DFT results

Li3SbNi2O6 (space group C2/m, monoclinic)
functional: DFT (r2SCAN)
volume: 9.3 Å³ per atom
experiment: volume = 9.40 Å³/atom (298 K, diffraction)

Rh4Co (space group I4/m), (110) surface, 8.3 Å film
functional: vdW-DF-C09
remark: doubtful: it includes the strain energy of another functional's geometry
surface energy: 3.35 J/m²

In3Al2N5 (space group I-4m2, tetragonal), neutral vacancy on the Al sublattice, 50-atom cell
functional: r²SCAN+D3(BJ)-ATM
net spin moment of the cell: 3 μB
largest spin moment on one atom: 0.517 μB

La4GeTe3 (space group Cmmm, orthorhombic), As substitutional on Ge, 1 in 4
functional: DFT (PBEsol)
substitution energy: -1.24 eV

Au2AgSn (space group P4/mmm), Pd substituting for Ag, 1 in 8
functional: DFT (r2SCAN)
substitution energy: -0.49 eV

SrZrP2O8 (space group P-1, triclinic), Y substitutional on Zr, 1 in 4
functional: hybrid DFT (HSE06)
calculated widest gap near the Fermi level: 4.549 eV
calculated gap between filled and empty levels: 1.484 eV
net spin moment of the cell: 1 μB
largest spin moment on one atom: 0.545 μB

Pd2Bi (space group Cmc21, orthorhombic)
functional: hybrid DFT (HSE06)
calculated band gap: 0.00 eV
experiment: Pd2Bi (B8_1, P63/mmc): band gap = 0 eV (a metal, no gap)

La2ScRh4Si3 (space group C222, orthorhombic), Cu substitutional on Rh (site 2 of 3), 1 in 12
functional: r²SCAN+SOC
density of states within about 0.4 eV of the Fermi level: 0.594 states/eV per atom

Hf2WSi3C6 (space group P3m1, trigonal), neutral C-on-Si antisite defect (site 1 of 3), 36-atom cell
functional: hybrid DFT (HSE06)
density of states within about 0.4 eV of the Fermi level: 0.133 states/eV per atom

ZrTiSb2 (space group P21), (001) surface, 11.0 Å film
functional: DFT (r2SCAN)
surface energy: 1.40 J/m²

WMo4Si3 (space group I4/mcm)
functional: DFT (r2SCAN)
density of states within about 0.4 eV of the Fermi level: 0.615 states/eV per atom

Mg4YPt2 (space group P42/mnm, tetragonal), neutral interstitial B, 28-atom cell
functional: rev-vdW-DF2
density of states within about 0.4 eV of the Fermi level: 0.471 states/eV per atom

Nb5In (110) surface (space group P4/mmm, tetragonal), 9.6 Å film
functional: hybrid DFT (HSE06)
work function: 4.64 eV

InAlCl6 (space group C2, monoclinic), atomically thin sheet, 2 layers
functional: rVV10
cleavage energy: 0.24 J/m²

SnSiGe2 (010) surface (space group Pmc21, orthorhombic), 7.1 Å film, hydrogen-capped
functional: HISS
electron affinity: 3.41 eV

Heusler Co2FeSi, Cu substitutional on Co, 1 in 16
functional: r²SCAN+rVV10
density of states within about 0.4 eV of the Fermi level: 0.316 states/eV per atom
spin polarisation near the Fermi level: -12.18 %
net spin moment of the cell: 45.78 μB
largest spin moment on one atom: 3.120 μB

V2MoGe6 (001) surface (space group C222, orthorhombic), 19.7 Å film
functional: BLYP
work function: 3.79 eV

Ca4AgCuN2 (010) surface (space group Amm2, orthorhombic), 3.5 Å film
functional: DFT (PBEsol)
ionization potential: 2.60 eV

Mg3ZrIr4 (space group P4/mmm, tetragonal), neutral vacancy on the Mg sublattice (site 3 of 3), 32-atom cell
functional: DFT (r2SCAN)
mean outward shift of the defect site's first shell of neighbours: -0.043 Å
largest shift of a host atom: 0.067 Å

Al2InSb3 (space group Cmc21)
functional: PET-OMAD-S+D3(BJ) (machine-learned potential)
energy of formation: -0.01 eV per atom

La5Ge2Te (space group Fmmm, orthorhombic), neutral vacancy on the Te sublattice, 32-atom cell, from the pure elements
functional: BEEF-vdW
remark: doubtful: it includes the strain energy of another functional's geometry
defect formation energy: 3.89 eV

Pb8S5Se3 (space group Pm, monoclinic), neutral vacancy on the Se sublattice (site 3 of 3), 32-atom cell, from the pure elements
functional: SevenNet-0 (machine-learned potential)
defect formation energy: 1.42 eV

AgCdAlTe3 (010) surface (space group Cm, monoclinic), 8.9 Å film
functional: DFT (r2SCAN)
electron affinity: 3.59 eV

TaW2S4Se2 (space group Cm, monoclinic), neutral vacancy on the Se sublattice (next to 1 Ta and 2 W), 27-atom cell
functional: rVV10
density of states within about 0.4 eV of the Fermi level: 0.432 states/eV per atom

Li2CN2 (space group I4/mmm), (100) surface, 5.5 Å film
functional: DFT (r2SCAN)
calculated smallest direct gap: 3.975 eV

Ba3W2O9 (space group R-3c, rhombohedral)
functional: AM05
calculated widest gap near the Fermi level: 3.526 eV
calculated gap between filled and empty levels: 3.526 eV

Ag2Cu4As2Se3S5 (space group Cm, monoclinic)
functional: hybrid DFT (HSE06)
remark: doubtful: it includes the strain energy of another functional's geometry
energy of mixing from AgCu2AsS4 and AgCu2AsSe4 in the I-42m structure: 5.211 meV/atom

WAlO4 (space group C2/m, monoclinic), B substitutional on O (site 2 of 3), 1 in 24
functional: hybrid DFT (HSE06)
calculated widest gap near the Fermi level: 1.550 eV
calculated gap between filled and empty levels: 1.550 eV
net spin moment of the cell: 1 μB
largest spin moment on one atom: 0.497 μB

Ta2BSe2 (space group R-3m, rhombohedral), atomically thin sheet, 2 layers
functional: LDA (VWN)
density of states within about 0.2 eV of the Fermi level: 0.360 states/eV per atom

HfPtCuIn (110) surface (space group F-43m, cubic), 4.6 Å film
functional: hybrid DFT (HSE06)
work function: 4.24 eV

AgCu4 (space group C2/m, monoclinic), Mn substitutional on Cu, 1 in 24
functional: HISS
density of states within about 0.4 eV of the Fermi level: 0.206 states/eV per atom
spin polarisation near the Fermi level: -5.03 %
net spin moment of the cell: 4.641 μB
largest spin moment on one atom: 4.481 μB

CaAgAl6 (space group P4/mmm, tetragonal), neutral vacancy on the Al sublattice (4-fold site), 32-atom cell
functional: r²SCAN+rVV10
density of states within about 0.4 eV of the Fermi level: 0.262 states/eV per atom